{"formula": "14H-PbI2", "sg": "P3m1", "case": "sheet, 3 layers", "xc": "HISS", "theoretical bandgap [eV]": 3.31, "expt.": "PbI2 (R-3m): band gap 2.8 eV (film, 2 layers, scanning tunnelling spectroscopy)"}
{"formula": "Ag12In2Sn", "sg": "I4/m", "xc": "GGA-PBEsol", "theoretical bandgap [eV]": 0.00}
{"formula": "(001) orthorhombic Ca₃MgIn surface", "sg": "Cmcm, no. 63", "case": "t_film = 5.4 Å", "xc": "LDA", "theoretical bandgap [eV]": 0.00}
{"formula": "Tl2ZnF4", "sg": "I4/mmm", "case": "(100) surface, 6.2 Å film", "xc": "HISS", "theoretical bandgap [eV]": 4.35}
{"formula": "(010) monoclinic Ba₅Bi₂O₂ surface", "sg": "C2/m, no. 12", "case": "t_film = 5.5 Å", "xc": "HISS", "theoretical bandgap [eV]": 0.17}
{"formula": "monoclinic TiV₂Nb₂Cr₂", "sg": "C2/m, no. 12", "xc": "mBEEF", "theoretical bandgap [eV]": 0.00}
{"formula": "Zr8Sn", "sg": "I4/mmm", "case": "(110) surface, 6.8 Å film", "xc": "GGA-PBEsol", "theoretical bandgap [eV]": 0.00}
{"formula": "(100) tetragonal BaScAu surface", "sg": "P4/nmm, no. 129", "case": "t_film = 12.0 Å", "xc": "rev-vdW-DF2", "theoretical bandgap [eV]": 0.00}
{"formula": "(101̄0) hexagonal Y₆RuGa₂ surface", "sg": "P6̄2m, no. 189", "case": "t_film = 20.0 Å", "xc": "GGA-PBEsol", "theoretical bandgap [eV]": 0.00}
{"formula": "monoclinic La₆CuSe₅", "sg": "C2/m, no. 12", "xc": "HSEsol", "theoretical bandgap [eV]": 0.00}
{"formula": "trigonal InSiS₃", "sg": "P3̄1m, no. 162", "case": "nanosheet, layer count 1", "xc": "HSE12s", "theoretical bandgap [eV]": 2.98}
{"formula": "monoclinic LuScH₂O₂Se₂", "sg": "Pm, no. 6", "xc": "B3PW91", "theoretical bandgap [eV]": 3.03}
{"formula": "(112̄0) rhombohedral V₃Ru₃Ga₂ surface", "sg": "R3m, no. 160", "case": "t_film = 6.3 Å", "xc": "HSE", "theoretical bandgap [eV]": 0.00}
{"formula": "(001) monoclinic VNiGe surface", "sg": "P2₁/m, no. 11", "case": "t_film = 6.7 Å", "xc": "r²SCAN", "theoretical bandgap [eV]": 0.00}
{"formula": "Ir2Cu2S5O", "sg": "P1", "xc": "HSE", "theoretical bandgap [eV]": 0.00}
{"formula": "(110) tetragonal Ca₅Ga surface", "sg": "P4/mmm, no. 123", "case": "t_film = 10.6 Å", "xc": "HSE", "theoretical bandgap [eV]": 0.00}